DFT results

| Formula | Symmetry | System | Functional | Remark | Result | observed |
|---|---|---|---|---|---|---|
| MnFe | P4/mmm, No. 123 | (101)-oriented surface, thickness t = 9.9 Å | LDA | doubtful | vacuum work function 5.44 eV | - |
| Hf$_2$MoSiC$_4$ | P3m1, No. 156 | point defect $\mathrm{B_{C}}$ (next to 1 Hf and 3 Mo), on 1 of 16 sublattice sites | PET-MAD-S 1.6 (machine-learned potential) | - | substitutional energy 0.71 eV | - |
| Cd$_3$HgMgSe$_5$ | Cm, No. 8 | - | GLLB-SC | - | directional harmonic mean hole mass ⟨1/m$_h$*⟩⁻¹ 0.261 m₀ | - |
| FeB-type YPt | Pnma | (010) surface, 9.0 Å film | r2SCAN+rVV10 | - | density of states within about 0.2 eV of the Fermi energy 0.564 states/eV per atom | - |
| zincite (ZnO) | - | (10$\bar{1}$0)-oriented surface, thickness t = 8.4 Å | r²SCAN | - | computed E$_g$ 1.38 eV | bulk ZnO (P63mc): band gap = 3.2 eV (300 K) |
| MoP$_2$ | Cmc2$_1$, No. 36 | (010)-oriented surface, thickness t = 16.7 Å | r²SCAN | - | average distance from each atom to its closest neighbor 2.265 Å; distance between the top and bottom atomic planes of the slab 15.67 Å; minimum atomic pair distance r$_{min}$ 2.140 Å | - |
| CoRu$_2$Al$_3$ | P$\bar{3}$m1, No. 164 | - | PET-OMat-S (machine-learned potential) | - | enthalpy of mixing ΔH$_{mix}$ from the Pm$\bar{3}$m end members RuAl and CoAl -7.734 meV per atom | - |
| LiI | P63mc | - | PBE | - | computed smallest direct gap 4.382 eV | LiI (P63mc): optical gap = 6.12 eV (film, exciton spectrum) |